Computed values

* Mn<sub>6</sub>SiSnC<sub>2</sub> in P4/mmm, constrained to the Mn<sub>6</sub>GaSnC<sub>2</sub> lattice: LDA total magnetic moment per atom 0.55 μ_B/atom
* CrSBr in Pmmn, spins alternating (110) planes: r²SCAN total magnetic moment per atom 0.00 μ_B/atom [experiment: CrSBr (orthorhombic layered van der Waals, Pmmn): saturation moment per atom = 0.9167 μB (single crystal, in a saturating field, magnetization)]
* CoMnB2 in Amm2: GGA-PBE total magnetic moment per atom 0.44 μ_B/atom [experiment: Co0.5Mn0.5B (alloy, Pnma): saturation moment per atom = 0.4245 μB (VSM)]
* TiVO<sub>4</sub> in Cmmm: BLYP total magnetic moment per atom 0.17 μ_B/atom